DFT results

Compound & Space group & Case & Theory & Remark & Result & experiment \\
\hline
CuTaO3 & C2/m & temperature: 300 & Boltzmann equation in r²SCAN+U & - & mean lattice thermal conductivity in r2SCAN+U at 300 K 2.96 W/(m K); lattice thermal conductivity in its worst direction at 300 K by the Boltzmann equation in r2SCAN+U 1.82 W/(m K); ratio of the best direction's lattice thermal conductivity to the worst's at 300 K by the Boltzmann equation in r2SCAN+U 2.55; mean width of the phonons, as a share of their frequency, in r2SCAN+U at 300 K 3.1 %; share of the lattice thermal conductivity that is tunnelling between modes at 300 K by the Boltzmann equation in r2SCAN+U 10.79 % & - \\
Ti$_{5}$O$_{9}$(SO$_{4}$) & P$\bar{1}$ & - & HSE06 & - & volume 11.6 Å³/atom & - \\
Mg10N & C2/m & - & r²SCAN & - & net moment 0.00 μB/atom & - \\
AlSiCN & P3m1 & temperature: 300 & Boltzmann equation in r²SCAN & - & mean lattice thermal conductivity in r2SCAN at 300 K 294.9 W/(m K); lattice thermal conductivity in its worst direction at 300 K by the Boltzmann equation in r2SCAN 233.46 W/(m K); ratio of the best direction's lattice thermal conductivity to the worst's at 300 K by the Boltzmann equation in r2SCAN 1.39; mean width of the phonons, as a share of their frequency, at 300 K by the Boltzmann equation in r2SCAN 0.18 %; share of the lattice thermal conductivity that is tunnelling between modes at 300 K by the Boltzmann equation in r2SCAN 0.03 % & - \\
monoclinic ZrO$_{2}$ & P2$_{1}$/c & - & HSE06 & - & calculated band gap 5.21 eV & band gap 5.3 eV \\
YPd2Au & P4/mmm & - & r²SCAN+rVV10 & - & density 11.80 g/cm³; energy above competing phases 9 meV/atom; cohesive energy 5.13 eV/atom; states at Fermi level 0.17 per eV per atom & - \\
LiCaMg$_{4}$Pd & Cmcm & spin-orbit: if heavy & r²SCAN & - & resistivity at 300 K of a square wire 8 nm wide in r2SCAN, with any correction for spin-orbit coupling 23.9 μΩ cm & - \\
wolframite-type GaNbO$_{4}$ & - & gap: HSE06, wavelength: 193, period: 100, width: 30, height: 150 & an index that was given by hand & with an index that was given by hand & wire-grid extinction ratio at 193 nm 56.4 dB; wire-grid transmittance at 193 nm 28 %; film's refractive index n at 193 nm 2.21; film's extinction coefficient k at 193 nm 1.19 & - \\
MoBO3 & No. 167 & double counting: following, bands: r2scan, kelvin: 600, wavelength: 633 & r²SCAN+DMFT at 600 K with no U on the anions & - & gap of the paramagnet in DMFT's optics 1.8 eV; reflectance at 633 nm by DMFT 15 %; absorption coefficient at 633 nm by DMFT 1.2 per μm; photon energy at which an insulator's absorption reaches 5 per μm by DMFT 2.5 eV; solar absorptance of a 200 nm film by DMFT 25 % & - \\
CdZnSbAs & P212121 & (001) surface & r²SCAN & - & ionization energy 4.67 eV & - \\
AgCuAl$_{2}$Te$_{4}$ & I$\bar{4}$2m & temperature: 600, bands: hse06, carriers: electrons, doping: 19 & phonons at Γ and the response to a field (r²SCAN) & - & static permittivity, as AMSET was given it 10.0; polar phonon's effective energy 33 meV & - \\
ScZr$_{3}$CN$_{3}$ & Pm$\bar{3}$m & spin-orbit: if heavy & r²SCAN & - & resistivity at 300 K of a square wire 8 nm wide in r2SCAN, with any correction for spin-orbit coupling 24.7 μΩ cm & - \\
SrB$_{2}$O$_{4}$ & R$\bar{3}$c & - & r²SCAN+rVV10 & - & lowest optical vibration at Γ 44 cm⁻¹; highest vibration at Γ, with the longitudinal shift 1547 cm⁻¹ & - \\
Th3As4 & I-43d & temperature: 600, bands: hse06, carriers: electrons, doping: 19 & strained cells' levels (r²SCAN, without spin-orbit coupling) & - & electrons' deformation potential 3.4 eV & - \\
Rb$_{4}$ZnP$_{2}$ & R$\bar{3}$m & - & G0W0 from r²SCAN (with r²SCAN's spin-orbit coupling added) & - & calculated least direct gap by G0W0 with spin-orbit coupling 2.08 eV; calculated excess of the least direct gap over the band gap by G0W0 with spin-orbit coupling 0.13 eV & - \\
KPt$_{2}$Zn$_{2}$ & I4/mmm & - & r²SCAN & - & volume 19.8 Å³/atom & - \\
Re6RuOs & Pmm2 & - & r²SCAN & - & net moment 0.00 μB/atom & - \\
Be$_{2}$Si$_{4}$C$_{5}$ & R3m & - & r²SCAN & - & volume 9.6 Å³/atom & - \\
CSe$_{2}$ (001) & Cmce & - & r²SCAN+rVV10 & - & surface energy 0.12 J/m2 & - \\
RbInP & C2/m & - & r²SCAN+rVV10 & - & volume 30.5 Å³/atom & - \\
CrVWO6 & P42nm & double counting: following, bands: r2scan, kelvin: 600, wavelength: 633 & r²SCAN+DMFT at 600 K with no U on the anions & - & reflectance at 633 nm by DMFT 22 %; absorption coefficient at 633 nm by DMFT 9.9 per μm; photon energy at which an insulator's absorption reaches 5 per μm by DMFT 1.3 eV; solar absorptance of a 200 nm film by DMFT 76 % & - \\
TiPo2O6 & Pbcn & - & HSE06 & - & calculated least direct gap 3.63 eV; calculated band gap with spin-orbit coupling 2.75 eV; density 7.96 g/cm³; energy above competing phases 18 meV/atom & - \\
In2ICl & I-4m2 & carriers: electrons & HSE06 with spin-orbit coupling where it matters, at 300 K & - & density-of-states mass of the electrons in HSE06 0.67 mₑ & - \\
TlTaO$_{3}$ & Pm$\bar{3}$m & - & r²SCANh, of the electrons alone, at long wavelengths & - & birefringence 0.000; refractive index 2.509 & - \\